Computed values

At the LDA level, Ir₂Ru₄Nb₃Hf₃ (space group P4/mmm, tetragonal) (remark: doubtful: it includes the strain energy of another functional's geometry) shows a formation energy from the elements of -0.48 eV/atom. At the r2SCAN+rVV10 level, niobium disulphide (NbS₂) (space group R3̄m, rhombohedral) shows a cell volume per atom of 20.0 Å³/atom. At the GGA-PBEsol level, Os₂FeZrB₂ (space group Cmmm, orthorhombic) (spins up-up-down) shows a theoretical Eg of 0.00 eV. According to r²SCAN, Cu₈CoTi₇ (space group Pmm2, orthorhombic) (-3% uniaxial strain along [001]) has a longest Co bond length in the first coordination shell of 3.131 Å and an average transverse strain of 1.159 %. At the HSE level, SnBi₂PtO₆ (space group R3, rhombohedral) shows a formation energy from the elements of -0.78 eV/atom. According to HSE, GaAu₆ (space group R3̄, rhombohedral) has a density of states within about 0.2 eV of the Fermi energy of 0.242 states/eV per atom. At the HSE level, Bi₃Sc₄S (space group Cmmm, orthorhombic) shows a formation energy from the elements of -1.06 eV/atom. At the HSE level, Cu₃AsS₃Se (space group Cm, monoclinic) (-1.5% biaxial strain in the (010) plane) (remark: doubtful) shows a theoretical minimum direct energy gap of 0.733 eV. According to r²SCAN, Cd₄Rh₂Mn (space group P4/mmm, tetragonal) has a density of states within about 0.4 eV of the Fermi energy of 0.460 states/eV per atom, a Hill shear modulus of 29.17 GPa, a VRH Young's modulus of 79.99 GPa, a C11 of 155.8 GPa, a C12 of 53.75 GPa and a C13 of 98.21 GPa. According to HSE06+D3, SnPt2S3Se3 (space group P3m1) has a CBM effective mass of 0.47 m₀. At the HSE level, layered hexagonal MoMgN₂ (-0.5% uniaxial strain along [11-20]) shows a lattice parameter a of 2.892 Å, a lattice parameter c of 10.50 Å, a D_calc of 6.495 g/cc, a nearest-neighbor distance averaged over all atoms of 2.109 Å, a shortest Mg–X distance (X in the first shell) of 2.142 Å and a longest Mg bond length in the first coordination shell of 2.147 Å. In the lab, unstrained MoMgN2 (P63/mmc) shows a = 2.911, c = 10.55 Å (298 K, diffraction). At the r²SCAN level, NbTa₂B₆ (space group R3̄m, rhombohedral) shows a density of states within about 0.2 eV of the Fermi energy of 0.317 states/eV per atom.